DFT results

FePtSi2 (P21), (001) surface, 9.4 Å film
functional: rev-vdW-DF2
remark: doubtful
work function: 5.1 eV

Ru9Hg3B2C (P-3m1)
functional: GGA-PBE
net moment: 0.3 μB per atom

BiSb3Se2Te4 (Cm, #8)
functional: PBE0@PBE
calculated widest gap near the Fermi level: 0.443 eV
calculated gap between filled and empty levels: 0.443 eV

rutile-type CaBr2, neutral point defect V_Br, 24-atom cell, Br-rich
functional: GGA-PBEsol
defect formation energy: 4.2 eV

BiSbTe3 (R3m, #160), freestanding sheet, 1 layer
functional: LDA
energy of formation: -0.1 eV per atom

chalcopyrite MgGeP2(110), 4.1 Å film
functional: GGA-PBEsol
electron affinity: 4.3 eV

Ge3SiO8 (C2, #5), neutral point defect V_Ge (site 2 of 2), 24-atom cell, from the pure elements
functional: r²SCAN
defect formation energy: 12.0 eV

Ga2PAs (P-4m2), (100) surface, 13.7 Å film
functional: HSE06@PBE
electron affinity: 4.0 eV

delta-WN (P-6m2, #187), neutral point defect V_N, 36-atom cell
functional: GGA-PBEsol
density of states within about 0.4 eV of the Fermi level: 0.457 states/eV per atom

Mg2Ba(10-10) (P6_3/mmc, #194), 11.2 Å film
functional: LDA
surface energy: 0.6 J/m²

Cu3Au-type Pt3V
functional: GGA-PBE
density of states within about 0.2 eV of the Fermi level: 1.064 states/eV per atom
spin polarisation near the Fermi level: 72.27 %
largest spin moment on one atom: 1.366 μB
experimental value: Pt3V (phase not stated): ordered moment = 1 μB (for V, 1.7 K, atomically ordered)

SrBaF2I2 (Imma, #74)
functional: LAK
remark: doubtful: it includes the strain energy of another functional's geometry
energy of formation: -3.3 eV per atom

NiFeBeSi(110) (F-43m, #216), 5.7 Å film
functional: GGA-PBEsol
remark: doubtful
density of states within about 0.2 eV of the Fermi level: 0.766 states/eV per atom

ZnMgO2(11-20) (R-3m, #166), 6.0 Å film
functional: GGA-PBE
ionization potential: 4.9 eV

NiAs-type NiS(10-10), 6.0 Å film
functional: GGA-PBE
work function: 5.4 eV

TiNi, (010)-oriented film, about 10 Å thick, with Pt for the outermost Ni
functional: GGA-PBEsol
work function: 4.7 eV

Cd3Zn2Se4Te (Cm)
functional: PET-MAD-S 1.6 (machine-learned potential)
bulk modulus: 49 GPa

Cu3Ni2(001) (C2/m, #12), 12.0 Å film
functional: r2SCAN+rVV10
remark: doubtful: it includes the strain energy of another functional's geometry
surface energy: 2.8 J/m²

ZnHgTe2(11-20) (R3m, #160), 11.1 Å film
functional: r²SCAN
mean distance to the nearest neighbour: 2.668 Å
distance between the film's outermost nuclei: 9.674 Å
shortest distance between two atoms: 2.596 Å

zinc blende InP(110), 16.9 Å film
functional: GGA-PBE
ionization potential: 5.2 eV
experimental value: ionisation energy = 5.85 eV ((110) face, photoemission)

CdPbTe2 (R3m, #160), freestanding sheet, 2 layers
functional: PBE+D3(BJ)
remark: doubtful
electron affinity: 4.7 eV

beta-Si3N4(0001) (P6_3/m, #176), 4.4 Å film
functional: LDA
ionization potential: 6.0 eV

WMoTe4 (Cm), sheet, 3 layers
functional: HSE06@PBE
remark: doubtful
ionization potential: 4.8 eV

Mo2W3 (I4/mmm, #139)
functional: GGA-PBEsol
lattice constant a: 3.146 Å
lattice constant c: 15.71 Å

AlNi (P6/mmm, #191)
functional: MACE-MPA-0 (machine-learned potential)
volume: 14 Å³ per atom
experimental value: AlNi (Pm-3m): volume = 11.96 Å³/atom (diffraction)

NiMnTe2 (R-3m, #166)
functional: GGA-PBEsol
energy of formation: 0.0 eV per atom

V2ZrC3 (Immm, #71)
functional: GGA-PBEsol
density: 6.292 g/cm³
mean distance to the nearest neighbour: 2.105 Å
lattice constant a: 3.045 Å
lattice constant b: 4.362 Å
lattice constant c: 9.105 Å
mean distance from Zr to its 6 nearest neighbours: 2.220 Å

NbTaS4 (P2/m, #10), freestanding sheet, 1 layer
functional: RPBE
work function: 5.1 eV

NbV2WSi8 (Pmmm)
functional: GGA-PBE
lattice constant a: 3.197 Å
lattice constant b: 6.414 Å
lattice constant c: 7.923 Å

orthorhombic GeS (Pnma), sheet, 2 layers
functional: PBE0@PBE
electron affinity: 2.9 eV
experimental value: GeS (Pnma): electron affinity = 4.11 eV (photoemission ionisation energy minus band gap)

TaNi3 (Pmmn), (100) surface, 4.2 Å film
functional: EAM (force field)
surface energy: 2.1 J/m²

In3Se2S (Cm, #8), freestanding sheet, 2 layers
functional: PBE+D4
ionization potential: 5.8 eV